DFT results

Within rVV10, SrOCl (space group C2/m) (on the lattice of CaOCl) (remark: without LO-TO splitting) is found to have a highest zone-center phonon frequency of 838 cm-1.
Y2C3N6 (space group C2/m) (-4.5% biaxial strain in the (001) plane, other dimensions held) was studied in r²SCAN (remark: without LO-TO splitting), where its highest zone-center phonon frequency equals 2164 cm-1.
Within GGA-PBEsol, TiSi$_{3}$C$_{4}$ (space group P3m1, #156) is found to have a static dielectric constant of 15.1.
Cs2PdS2 (space group Immm) was studied in r²SCAN, where its lowest optical phonon at the zone centre (negative if imaginary) equals 44.65 cm⁻¹, its mean electronic relative permittivity equals 5.383 and its long-wavelength refractive index (mean over directions) equals 2.320.
Within TPSSh, Br$_{2}$ICl (space group C2/m, #12) is found to have a computed smallest direct gap of 2.106 eV.
Within GGA-PBEsol, Pd$_{3}$Au (space group I4/mmm, #139) is found to have a formation energy of -0.05 eV/atom.
Ca$_{3}$Zn$_{2}$Ga (space group P4/mmm, #123) (-1% (100) biaxial strain) was studied in PET-OMAD-S (machine-learned potential) (remark: without LO-TO splitting), where its highest zone-center phonon frequency equals 182 cm-1.
WRuCo$_{2}$ (space group I$\bar{4}$m2, #119) was studied in GGA-PBEsol, where its longitudinal speed of sound in a polycrystal equals 5.866 km/s, its transverse speed of sound in a polycrystal equals 3.116 km/s and its elastic Debye temperature equals 449.1 K.
Within HSE12, CuGa$_{7}$ (space group Fm$\bar{3}$m, #225) (using the AgGa$_{7}$ cell parameters) is found to have a density of states within about 0.2 eV of the Fermi level of 0.265 states/eV per atom.
SrZrP$_{2}$O$_{8}$ (space group C2/m, #12) was studied in PBEsol+U, where its mean electron effective mass equals 1.79 m_e.
Sc$_{4}$Ir$_{2}$Au (space group R$\bar{3}$m, #166) was studied in MACE-MPA-0 (machine-learned potential), where its lowest optical phonon at the zone centre (negative if imaginary) equals 73.77 cm⁻¹.
Hf2Ge (space group I4/mcm) (+1% uniaxial strain along [110]) was studied in r²SCAN, where its mean transverse strain equals -0.228 %.
Within GGA-PBEsol, Mo$_{2}$B$_{3}$ (space group Imm2, #44) is found to have a volume of 9.5 Å³/atom.
Within r²SCAN, NbCoNiAl (space group F$\bar{4}$3m, #216) (under 4.5 GPa) (remark: without LO-TO splitting) is found to have a highest zone-center phonon frequency of 322 cm-1.
Within HSEsol+SOC, Cs3H2F (space group Immm) (at 1.5 GPa) is found to have a volume of 26.5 Å³/atom.
Measurements on CdAl2Se4 (I-4) find a volume of 25.20 Å³/atom (diffraction). Within DFT-LDA, CdAl2Se4 (space group I-42m) is found to have a volume of 24.6 Å³/atom.